Calculated properties

DFT-HSE06 predicts that Cu4 Li5 S12 V3 (space group P222) (temperature: 300) has a c-axis κ_l at T = 300 K obtained by solving the BTE at the HSE06 level of 6.51 W/m-K.
DFT-HSE06 predicts that GaMo2ReO8 (space group Cm) (temperature: 300) has a c-axis κ_l at T = 300 K obtained by solving the BTE at the HSE06 level of 7.69 W/m-K.
DFT-HSE06 gives Al2 As1 Ge1 K1 (space group P3m1) (temperature: 300) a c-axis κ_l at T = 300 K obtained by solving the BTE at the HSE06 level of 1.90 W/m-K.
DFT-HSE06 predicts that ordered Ga0.25Al0.75N (space group P-4m2) (temperature: 300, grain: 20) has a c-axis κ_l at T = 300 K obtained by solving the BTE at the HSE06 level of 81.01 W/m-K.
DFT-HSE06 predicts that Al2 La1 Nd1 O6 (space group R32) (temperature: 300, grain: 20) has a c-axis κ_l at T = 300 K obtained by solving the BTE at the HSE06 level of 8.07 W/m-K.
DFT-HSE06 predicts that Cu1 In2 K1 O4 (space group P-3m1) (temperature: 300, grain: 50) has a c-axis κ_l at T = 300 K obtained by solving the BTE at the HSE06 level of 6.34 W/m-K and a bulk-normalised phonon thermal conductivity κ_ph/κ_ph,bulk at grain size d = 50 nm and T = 300 K (HSE06) of 57 %.
In the lab, ZnS (F-43m) shows a thermal conductivity of 27 W/(m K) (300 K). DFT-HSE06 predicts that ZnS (space group P42/mnm) (temperature: 300) has a c-axis κ_l at T = 300 K obtained by solving the BTE at the HSE06 level of 22.06 W/m-K and a relative increase in HSE06 κ_ph at T = 300 K with all elements monoisotopic of 4.9 %.
DFT-HSE06 gives As1 Mg2 N3 (space group Cmc21) (temperature: 300) a c-axis κ_l at T = 300 K obtained by solving the BTE at the HSE06 level of 51.22 W/m-K.